Simulation summary

ordered In0.5Ga0.5Sb in P3m1, 2/2 superlattice | r²SCAN | calculated band gap: 0.00 eV [experiment: In0.5Ga0.5Sb (alloy, F-43m): band gap = 0.43 eV]
LaHO2 in P21/m | r²SCAN | calculated band gap: 4.39 eV
SnGeSi4 in I-4m2, 1/1 superlattice | PBE | calculated band gap: 0.30 eV
La2SbF2Br in P4mm | PBE (remark: doubtful: the gap is so narrow that the bands may be crossed or inverted) | calculated band gap: 0.13 eV
WSSe, sheet, two layers, parallel, S over W | PBE+D3(BJ) | calculated band gap: 1.06 eV
WMoCo3Ni3 in P3m1, 2/2 superlattice | PBE | calculated band gap: 0.00 eV
Ga2NAs in Pmn21 | r²SCAN | calculated band gap: 0.00 eV
GeSb2Se4, 2D sheet | HSEsol | calculated band gap: 0.37 eV
ZnSiO3 in C2/m | HSE06@PBE | calculated band gap: 4.56 eV
CdZnSeS in P-4m2, 2/2 superlattice | HSE06@PBE | calculated band gap: 1.87 eV [experiment: Cd0.5Zn0.5S0.5Se0.5 (wurtzite, P63mc): band gap = 2.43 eV (film, 300 K, optical transmission)]
TaNb2N3 in Cm | LDA | calculated band gap: 0.00 eV
InGaSeTe, sheet, two layers, turned 180°, Se over Te | PBE0@PBE | calculated band gap: 1.42 eV
PbHgTe2, sheet | r2SCAN+D3(BJ) | calculated band gap: 0.74 eV
chalcopyrite copper gallium disulfide | BLYP | calculated band gap: 0.67 eV [experiment: band gap = 2.5 eV (chalcopyrite)]
Mn2S2TeSe in Pm, 1/1 superlattice | HSE06 | calculated band gap: 0.00 eV
cobalt ditelluride, 2D sheet, parallel-stacked bilayer, Te on top of Co | PBEsol | calculated band gap: 0.00 eV
molybdenum ditelluride, 2D sheet, bilayer, one layer rotated by 180°, Te directly above Mo | r2SCAN+rVV10 | calculated band gap: 1.13 eV
SrZnNF in P4/nmm | HSE06@PBE | calculated band gap: 2.25 eV
GaAlAs2 in Cm | r2SCAN+D3(BJ) | calculated band gap: 1.71 eV
Cd3HgSeSTe2 in P3m1, 1/1 superlattice | LDA | calculated band gap: 0.00 eV
CoNiTe4 in P-3m1, 2/2 superlattice | PBEsol | calculated band gap: 0.00 eV
InAlN2 in Cm | HSE06@PBE | calculated band gap: 2.29 eV [experiment: Al0.5In0.5N (alloy, wurtzite, P63mc): optical gap = 2.56 eV (film, sputtered on sapphire, degenerate n-type 10^20-10^21 cm-3, Burstein-Moss shifted)]
tin(IV) sulfide, 2D sheet, bilayer, one layer rotated by 180°, S directly above S | PBE+D3(BJ) | calculated band gap: 1.47 eV
rock-salt aluminium phosphide in Fm-3m | SCAN | calculated band gap: 0.00 eV [experiment: AlP (zincblende, F-43m): band gap = 2.43 eV (300 K, indirect)]